{"compound": "C16H4F10N4", "space_group": "P-1, no. 2", "system": "under 4 GPa pressure", "method": "r²SCAN+D3(BJ)", "lattice constant a [Å]": 4.562, "lattice constant b [Å]": 6.745, "lattice constant c [Å]": 10.09, "density [g/cm³]": 2.377, "mean distance to the nearest neighbour [Å]": 1.277, "shortest distance from H to its first shell of neighbours [Å]": 1.076, "measured": "C16H4F10N4 (P-1): a = 4.881, b = 7.116, c = 10.683 Å (single crystal, 100 K, single-crystal X-ray diffraction, on the paper's own axes)"}
{"compound": "LaAuSTe", "space_group": "R-3m, no. 166", "method": "r²SCAN+D3(BJ)", "volume [Å³ per atom]": 28.1}
{"compound": "TaW2Sn", "space_group": "Ama2, no. 40", "method": "GGA-PBEsol", "formation energy [eV per atom]": 0.11}
{"compound": "BaPbAu2As2", "space_group": "P-3m1, no. 164", "system": "biaxially strained by +1.6% in the (11-20) plane", "method": "HSE", "calculated band gap [eV]": 0.00}
{"compound": "Sb2Se2Te", "space_group": "R-3m, no. 166", "system": "under uniaxial strain of +1% in the [0001] direction", "method": "r²SCAN+D3(BJ)", "volume [Å³ per atom]": 29.0, "measured": "unstrained Sb2Se2Te (R3m): volume 28.79 Å³/atom (diffraction)"}
{"compound": "MgZnS2", "space_group": "P-4m2, no. 115", "system": "biaxially strained by +1.5% in the (001) plane", "method": "DFT-LDA", "calculated smallest direct gap [eV]": 2.468}
{"compound": "SrCa3Hf4Sb8", "space_group": "R-3m", "system": "at 2 GPa", "method": "r²SCAN", "change in volume [%]": -3.146}
{"compound": "Ru2Ni3Al3Si2", "space_group": "Amm2, no. 38", "system": "(001) plane strained biaxially by +3%, remaining dimensions unchanged", "method": "HSE", "calculated band gap [eV]": 0.00}
{"compound": "Lu3C2", "space_group": "P-3m1, no. 164", "method": "HSE", "formation energy [eV per atom]": -0.44}
{"compound": "Pd7Ni", "space_group": "Fm-3m", "system": "spins alternating (001) planes", "method": "GGA-PBEsol", "volume [Å³ per atom]": 14.1}
{"compound": "MoTiS2Se2", "space_group": "P-6m2, no. 187", "method": "MACE-MPA-0 (machine-learned potential)", "remark": "doubtful: it includes the strain energy of another functional's geometry", "formation energy [eV per atom]": -0.89}
{"compound": "Pb2NiF6", "space_group": "P-3m1", "system": "on the lattice of Ba2NiF6", "method": "r²SCAN", "electron effective mass [electron masses]": 1.20}
{"compound": "C52H32N6", "space_group": "P-1, no. 2", "system": "under 0.5 GPa pressure", "method": "DD-RSH-CAM", "calculated band gap [eV]": 3.65}
{"compound": "V2CrN", "space_group": "P63/mmc, no. 194", "method": "optPBE-vdW", "density of states within about 0.2 eV of the Fermi level [states/eV per atom]": 1.098}
{"compound": "Ti3Sn", "space_group": "Pmmn, no. 59", "system": "under uniaxial strain of -1% in the [001] direction", "method": "GGA-PBEsol", "density of states within about 0.2 eV of the Fermi level [states/eV per atom]": 1.093, "energy relative to the unstrained cell [meV/atom]": 1.092, "uniaxial stress, positive in tension [GPa]": -1.768}
{"compound": "TaTiV5Pd", "space_group": "Immm, no. 71", "method": "r²SCAN", "density of states within about 0.2 eV of the Fermi level [states/eV per atom]": 1.417}